Formula  Space group  Functional  Bulk modulus [GPa]  experiment
HfSnO₄  Cmmm, orthorhombic  DFT-PBEsol  209  -
CO₂  Pna2₁, orthorhombic  DFT-r2SCAN  149  CO2 (I, Pa-3): bulk modulus = 6.1 GPa
Mg₂SiGeAs₄  I4̄, tetragonal  WC  59  -
HfSi₂Ge₃N₈  C2/m, monoclinic  DFT-PBEsol  232  -
BaZrV2O8  P-3m1  HISS+SOC  72  -
ScCu₂GaO₄  P3̄m1, trigonal  PET-OMat-S+D3(BJ) (machine-learned potential)  146  -
CdPb₃Se₃Te  R3m, rhombohedral  SevenNet-l3i5 (machine-learned potential)  20  -
NbAu₄  I4/m, tetragonal  DFT-PBEsol  190  -
Ag₂La₂ON₃  Pm, monoclinic  DFT-r2SCAN  92  -
Zn₅S₃SeTe  Imm2, orthorhombic  DFT-PBEsol  69  -
MgCd3Hg2Te6  P3m1  DFT-PBEsol  40  -
Ca₃STe₂  I4/mmm, tetragonal  PET-MAD-S 1.6 (machine-learned potential)  43  -
MgScRh₄  F4̄3m, cubic  PET-OMAD-S (machine-learned potential)  183  -
KSnBr₃  R3c, rhombohedral  DFT-PBEsol  19  -
Cd₄SSeTe₂  Cm, monoclinic  Stillinger-Weber (force field)  48  -
Cd₃Mg₃S₂Se₄  P3m1, trigonal  PET-OMat-S (machine-learned potential)  47  -
LaBiO₂I₂  P4mm, tetragonal  HSE06+D3(BJ)  40  -
MgSO₄  Cmcm, orthorhombic  PET-OMAD-S (machine-learned potential)  70  bulk modulus = 64.11 GPa (neutron powder diffraction to 6.4 GPa at room temperature)
CaLa2Zn3  P4/mmm  DFT-PBEsol  45  -
Ga2AlAsSe3  Cm  PET-OMAD-S (machine-learned potential)  38  -
Pt₂CdGa  P4/mmm, tetragonal  PET-OMat-S (machine-learned potential)  146  -
Nb₂NiSi₂  P4/mbm, tetragonal  PET-OMat-S (machine-learned potential)  180  -
PdGaSn  F-43m  HSE03  90  -
HfPdCuSi₂  I4̄m2, tetragonal  DFT-PBEsol  174  -
TiNbWAl  P4mm, tetragonal  DFT-HSE06  175  -
TaNb₃Au₂  Amm2, orthorhombic  DFT-PBEsol  196  -
TlSiO₃  P3̄1m, trigonal  DFT-PBEsol  97  -
Ba2LiMgAu4Zn4  C2/m  DFT-PBEsol  60  -
BaAuGa₂Si  I4mm, tetragonal  DFT-PBEsol  71  -
Sr2GaO4  I4/mmm  DFT-HSE06  116  -
V5Ru3  Cmmm  PET-OMat-S (machine-learned potential)  229  -
Hf₃Ti₆CN₂  C2/m, monoclinic  PET-OMat-S (machine-learned potential)  134  -